Simulation summary

r2SCAN+rVV10 run on Tl2CdSiTe4 [I-42m] finished: rigidity modulus = 13 GPa, Young's modulus of elasticity = 34 GPa
r2SCAN+rVV10 run on Cs4BaI6 [R-3c] finished: formation energy = -1.85 eV/atom
DFT-HSE06 run on ordered Ga₀.₂Al₀.₈Sb [#44] finished: computed minimum direct energy gap = 1.85 eV; vs lab value: Ga0.2Al0.8Sb (alloy, F-43m): band gap 1.49 eV (300 K, cast ingot, p-type 8.6e17 to 2.8e18 cm-3, optical)
r2SCAN+rVV10 run on CaAs₂P [#2] finished: bulk modulus B = 51 GPa
DFT-HSE06 run on Bi₃InTa₄O₁₆ [#1] finished: average volume per atom = 13.2 A^3/atom
DFT-r2SCAN run on Ba3LaMn2O8 [Amm2], neutral O vacancy finished: change in total cell magnetization due to one vacancy = 2 μB
r2SCAN+U run on Sr₂V₃O₉ [#9] finished: average volume per atom = 13.2 A^3/atom
r2SCAN+D4 run on Sb2TeSe2 [R-3m] finished: crystal density = 6.02 g/cm3, energy relative to the most stable decomposition products = 48 meV per atom
DFT-r2SCAN run on Cu2HgSiTe3S [Cm], (010) surface (remark: on (010), next to Cu) finished: E_a(H₂(g) dissociative adsorption, r2SCAN) = 0.728 eV, r2SCAN TS energy for H₂ dissociation relative to the gas-phase molecule and clean surface = 0.73 eV
r2SCAN+U run on BaNd₂CoO₅ [#71] (remark: 4f moments left out) finished: largest atomic magnetic moment = 2.47 μB, spontaneous magnetization = 0.00 T, energy of the lowest non-ferromagnetic order relative to the ferromagnetic state = -50 meV per magnetic atom; vs lab value: ordered moment 3.08 μB (for Co, 1.5 K, neutron powder diffraction)
DFT-r2SCAN run on Zn₁₆Hf₇NbO₃₂ [#12] (remark: the magnetic order is undecided) finished: largest atomic magnetic moment = 0.47 μB, spontaneous magnetization = 0.02 T, energy of the lowest non-ferromagnetic order relative to the ferromagnetic state = 0.0 meV per magnetic atom
r2SCAN0 run on SrCa₂₄Mg₇O₃₂ [#69] finished: average volume per atom = 12.8 A^3/atom
BEEF-vdW, on RPBE's structures run on cubic TiC (100) finished: ΔE_ads of H* (DFT, BEEF-vdW) = -0.39 eV
DFT-r2SCAN run on YMg₂Au₃ [#164] finished: computed energy gap = 0.00 eV
DFT-r2SCAN run on PtAsS [#198] finished: bulk modulus B = 132 GPa
r2SCAN+rVV10 run on brucite (Mg(OH)₂) finished: rigidity modulus = 46 GPa, Young's modulus of elasticity = 109 GPa; vs lab value: shear modulus 35.8 GPa (Brillouin elastic constants)
DFT-r2SCAN run on CaCu3Mn2Ru2O12 [Pn-3], (110) surface, slab: large finished: energy of adsorption of H₂O (r²SCAN meta-GGA) = -0.81 eV, energy of adsorption of NH₃ (r²SCAN meta-GGA) = -1.70 eV, r²SCAN relative adsorption energy ΔΔE_ads(H₂O − NH₃) = 0.891 eV
r2SCAN+rVV10 run on SO₂ [#41] finished: magnetic moment = 0.00 Bohr magnetons per atom
HSEsol run on K₇Ca₈PbBi₈Cl₄₈ [#2] (remark: the magnetic order is undecided) finished: magnetic moment = 0.01 Bohr magnetons per atom
G0W0 with spin-orbit coupling run on Zn₃Al₂S₆ [#146] finished: computed energy gap = 4.27 eV
DFT-r2SCAN run on Ti2Ge [I4/mmm] finished: rigidity modulus = 66 GPa, Young's modulus of elasticity = 169 GPa
DFT-r2SCAN run on RbYP₂O₇ [#14] finished: rigidity modulus = 24 GPa, Young's modulus of elasticity = 59 GPa
DFT-r2SCAN run on Li₂ZnGeO₄ [#7] finished: energy of the self-trapped hole level above the valence band maximum = 1.24 eV, hole self-trapping energy = 0.46 eV
DFT-r2SCAN run on NaCuO₂ [#12] finished: formation energy = -1.17 eV/atom